[DFT-PBEsol] AgHgAsTe₃ (Cc, No. 9), compare: mixture: V_PBEsol = 27.78 Å^3/atom, PBEsol formation energy = -0.027 eV per atom
[DFT (r2SCAN)] Lu₂Au₂Al (P4/mbm, No. 127): average volume per atom = 21 Å^3/atom
[DFT (r2SCAN)] ZrPdSn (P6₃mc, No. 186): D_calc = 8.64 g/cm^3, energy above the convex hull of competing phases = 79 meV/atom, atomisation energy per atom = 5.13 eV per atom, DOS at the Fermi level = 0.23 per eV per atom; vs experiment: ZrPdSn (AgAsMg type, F-43m): density = 8.32 g/cm³ (powder, X-ray density)
[r2SCAN+D4] IrPTe (P2₁3, No. 198): calculated energy band gap = 1.1 eV
[r2SCAN+U] titanium difluoride (P3̄1m, No. 162): calculated energy band gap = 1.5 eV
[DFT-PBE] Li₂CoGeO₄ (Pc, No. 7): average volume per atom = 11 Å^3/atom
[DFT-PBE] CaO·H₂O (Pnma, No. 62): formation energy = -1.7 eV per atom; vs experiment: Ca(OH)2 (P-3m1): formation enthalpy = -983.2 kJ/mol (298 K)
[DFT-PBE] RbVF₃ (Pm3̄m, No. 221): average volume per atom = 15 Å^3/atom; vs experiment: volume = 14.63 Å³/atom (diffraction)
[r2SCAN+rVV10] CoMnMoO₆ (P4₂nm, No. 102): largest site-resolved magnetic moment = 2.51 μB, magnetisation μ0M = 0.00 T, FM stabilisation energy against the most favourable competing order = -73 meV per magnetic atom
[r2SCAN+rVV10] 211 MAX phase Nb₂AlC: D_calc = 6.45 g/cm^3, energy above the convex hull of competing phases = 3 meV/atom, atomisation energy per atom = 6.85 eV per atom, DOS at the Fermi level = 0.38 per eV per atom; vs experiment: density = 6.5 g/cm³ (theoretical density from lattice parameters)
[DFT (r2SCAN)] Mn3AgC (Pm-3m): D_calc = 7.01 g/cm^3, energy above the convex hull of competing phases = 22 meV/atom, atomisation energy per atom = 4.07 eV per atom, DOS at the Fermi level = 0.31 per eV per atom
[r2SCAN+U] CoTcCl₆ (P4/n, No. 85): formation energy = -0.9 eV per atom
[DFT (r2SCAN)] TlZrF₆ (Fm3̄m, No. 225): average volume per atom = 21 Å^3/atom
[DFT (r2SCAN)] cubic gadolinium aluminate: magnetic moment = 0.0 μB per atom
[DFT-PBE] VB (Fm-3m): magnetic moment = 0.0 μB per atom
[r2SCAN+D3] MgBr₂·2H₂O (C2/m, No. 12): calculated smallest valence-to-conduction band separation at the same k-point = 5.22 eV
[DFT (r2SCAN)] Mg₂Ga₂O₅ (C2/m, No. 12): magnetic moment = 0.0 μB per atom
[PBEsol, at 300 K with vibrations] La₂CdAl₃ (R3̄m, No. 166): PBEsol volume at 300 K including vibrational effects = 22.80 Å^3/atom
[r2SCAN+D4] TeClF5 (Cmcm): D_calc = 3.31 g/cm^3
[r2SCAN+rVV10] Li2Y4NiO8 (C2/m): formation energy = -3.0 eV per atom
[r2SCAN+rVV10] LiMn₂AlTe₄ (I4̄2m, No. 121): largest site-resolved magnetic moment = 4.17 μB, magnetisation μ0M = 0.00 T, FM stabilisation energy against the most favourable competing order = -376 meV per magnetic atom
[DFT (r2SCAN)] SmPdTl (P-62m) (remark: 4f moments left out): magnetic moment = 0.0 μB per atom
[optB86b-vdW] AgAuI₄ (P2₁/c, No. 14): calculated energy band gap = 0.0 eV
[DFT-PBE] H2SiB2O4 (I-42d): calculated smallest valence-to-conduction band separation at the same k-point = 6.45 eV
[DD-RSH-CAM] NaBeP (Pnma, No. 62): calculated energy band gap = 2.4 eV
[DFT (r2SCAN)] TlAgTe (Pnma, No. 62): D_calc = 8.54 g/cm^3, energy above the convex hull of competing phases = -12 meV/atom, atomisation energy per atom = 2.67 eV per atom
[r2SCAN+U] Sr2NiTeO6 (Fm-3m): D_calc = 6.12 g/cm^3; vs experiment: Sr2NiTeO6 (monoclinic distorted perovskite, C2/m): density = 6.15 g/cm³ (X-ray density, X-ray diffraction)
[r2SCAN+U] Cs₂Co₂O₅ (R3̄m, No. 166): calculated energy band gap = 1.7 eV
[HSE06+D3] magnesium iodate (P3̄, No. 147): formation energy = -0.8 eV per atom
[DFT (r2SCAN)] YMnGe (Pnma): formation energy = -0.7 eV per atom
[DFT-PBE] V₅ZnB₄ (P4/m, No. 83): average volume per atom = 10 Å^3/atom
[DFT (r2SCAN)] NaPdF₅ (C2/c, No. 15): formation energy = -1.9 eV per atom